Calculated properties

monoclinic Cd3S2Te (Cm), +3% (001) biaxial strain
functional: PBE0-1/3
computed bandgap: 2.6 eV

monoclinic Sn3PbO8 (Pm)
functional: DFT (LDA)
computed bandgap: 0.5 eV

W3VCrN5 (R3m)
functional: HSE12s
remark: not the ground state
largest single-site spin moment (m_max): 2.616 Bohr magnetons

orthorhombic FePtNi4 (Cmmm)
functional: DFT-PBEsol
formation energy from the elements: -0.1 eV atom⁻¹

weberite-type Gd3NbO7 (C2221)
functional: DFT-PBEsol
length of lattice vector a: 7.549 angstrom
unit cell dimension b: 10.55 angstrom
lattice parameter c: 7.478 angstrom
crystal density: 7.545 g/cm³
nearest-neighbor distance averaged over all atoms: 2.103 angstrom
shortest Nb nearest-neighbour distance: 1.915 angstrom

tetragonal Cr3FeCo4 (I4/mmm)
functional: DFT-r2SCAN
remark: doubtful: the cell isn't fully relaxed
atomic volume: 12 Å3/atom

Cu2TiO4 (Fd-3m)
functional: DFT-r2SCAN
formation energy from the elements: -1.7 eV atom⁻¹

tetragonal PbCoS2 (P4/nmm), AFM stacking of FM (110) layers
functional: DFT-PBEsol
remark: doubtful
magnetic moment: 0.0 μB per atom

monoclinic NaGaCl3Br (Cm), uniaxially strained by -2.4% along [010]
functional: DFT-HSE06
computed bandgap: 5.3 eV

Mg5PrLu2 (I4/mmm)
functional: PET-OMat-S (machine-learned potential)
elastic stiffness constant C44: 34.87 GPa
Poisson's ratio (Hill): 0.273
longitudinal wave speed c_L in a polycrystal: 3.700 km s⁻¹
transverse wave speed c_T in a polycrystalline solid: 2.068 km s⁻¹
θ_D from elastic constants: 231.2 K

WIrCoCu (F-43m), at 6 GPa
functional: r2SCAN-L
magnetic moment: 0.3 μB per atom

Mo2C (I4/mcm)
functional: PET-OMAD-S (machine-learned potential)
atomic volume: 11 Å3/atom

B5AlN4As2 (R3)
functional: DFT-r2SCAN
crystal density: 4.135 g/cm³
nearest-neighbor distance averaged over all atoms: 1.643 angstrom
length of lattice vector a: 5.045 angstrom
lattice parameter c: 15.68 angstrom
average distance from the As site to its first coordination shell: 2.043 angstrom

monoclinic SrCo2NiF8 (P2/m)
functional: MACE-MPA-0 (machine-learned potential)
remark: not the ground state; doubtful
lowest optical phonon frequency at Γ (imaginary shown as negative): 55.91 cm⁻¹

tetragonal Fe3CoAl4 (P4/mmm), under 8 GPa
functional: DFT-PBEsol
ΔV/V_0: -3.770 %

tetragonal Zr3Fe2Rh (P4/mmm)
functional: DFT-PBEsol
length of lattice vector a: 3.173 angstrom
lattice parameter c: 9.535 angstrom
crystal density: 8.444 g/cm³
nearest-neighbor distance averaged over all atoms: 2.723 angstrom

trigonal RuNi3Co2 (P3m1)
functional: PBEsol+DMFT
largest local d moment surviving at long times in the paramagnet: 0.991 Bohr magnetons
maximum equal-time d-shell moment: 1.702 Bohr magnetons
quasi-particle mass in units of the bare band mass: 2.217

orthorhombic Ag5Pt4Ni (Pmmm)
functional: r2SCAN+rVV10
remark: doubtful
atomic volume: 16 Å3/atom

moissanite-6H (silicon carbide), initial symmetry P63mc
functional: MEAM (force field)
atomic volume: 10 Å3/atom
experiment: volume 10.36 Å³/atom (6-layer polytype, diffraction)

Ca4Rh2Au2CN (I4/mmm)
functional: DFT-PBEsol
formation energy from the elements: -0.6 eV atom⁻¹

rhombohedral Sc2Ti2Ir3 (R-3m)
functional: vdW-DF
remark: doubtful: it includes the strain energy of another functional's geometry
formation energy from the elements: -0.9 eV atom⁻¹

tetragonal ordered Ba0.5Sr0.5Co2P4 (P4/mmm), +2% (001) biaxial strain
functional: SevenNet-l3i5 (machine-learned potential)
strain energy: 6.972 meV atom⁻¹
mean in-plane normal stress in the tension-positive convention: 3.248 GPa

monoclinic Y4Co2Sn5 (C2/m), -1% (010) biaxial strain
functional: DFT-HSE06
DOS near E_F (about ±0.4 eV): 0.423 states/eV per atom
strain energy: 2.157 meV atom⁻¹
mean in-plane normal stress in the tension-positive convention: -1.602 GPa

orthorhombic TaW3 (Immm), -1.5% (100) biaxial strain
functional: DFT-PBEsol
DOS near E_F (about ±0.2 eV): 0.371 states/eV per atom
mean magnitude of the group velocity on the Fermi surface: 8.017 10⁵ m/s
strain energy: 12.97 meV atom⁻¹
mean in-plane normal stress in the tension-positive convention: -8.683 GPa

trigonal TiMo3S2Se4Te2 (P3m1)
functional: rev-vdW-DF2
crystal density: 6.407 g/cm³
nearest-neighbor distance averaged over all atoms: 2.575 angstrom
length of lattice vector a: 3.302 angstrom
lattice parameter c: 26.66 angstrom
average nearest-neighbor distance at the 6-coordinate Ti site: 2.782 angstrom

rhombohedral NaUO4 (R-3m), +1.2% (0001) biaxial strain
functional: DFT-r2SCAN
length of lattice vector a: 4.026 angstrom
lattice parameter c: 17.29 angstrom
crystal density: 6.670 g/cm³
nearest-neighbor distance averaged over all atoms: 2.123 angstrom
shortest O nearest-neighbour distance: 1.847 angstrom
maximum first-shell O–neighbour separation r_max: 2.330 angstrom
experiment: unstrained NaUO4 (R-3m): a = 3.954, c = 17.66 Å (diffraction)

ZrIr2Au (P4/mmm), +2% uniaxial strain along [001]
functional: v2-sregTM
DOS near E_F (about ±0.2 eV): 0.786 states/eV per atom
mean magnitude of the group velocity on the Fermi surface: 3.242 10⁵ m/s

InAl5Sb6 (Pm), -1% biaxial strain in the (001) plane
functional: DFT-PBEsol
length of lattice vector a: 7.545 angstrom
unit cell dimension b: 4.362 angstrom
lattice parameter c: 10.84 angstrom
crystal density: 4.565 g/cm³
nearest-neighbor distance averaged over all atoms: 2.666 angstrom
shortest Sb nearest-neighbour distance: 2.633 angstrom

Ge2SeTe (Cm), +3% biaxial strain in the (001) plane
functional: r2SCAN0
computed direct gap E_g,dir: 1.753 eV

rhombohedral RbCeS2 (R-3m), under +6.75% shear between [11-20] and [0001]
functional: DFT-PBEsol
largest single-site spin moment (m_max): 0.913 Bohr magnetons
strain energy: 10.00 meV atom⁻¹
σ_shear: 1.662 GPa

GaB3N2P2, two-dimensional crystal, uniaxial strain ε_yy = +2%, y in-plane and ⊥ shortest lattice vector
functional: LAK
computed direct gap E_g,dir: 2.422 eV

trigonal Zr3S2Se2Te2 (P3m1), ordered, space group P3m1, 21% unlike pairs
functional: rev-vdW-DF2
remark: doubtful: a label or description may not fit the structure that was computed
energy relative to the P3m1 ordering with 16% unlike pairs: -42.61 meV atom⁻¹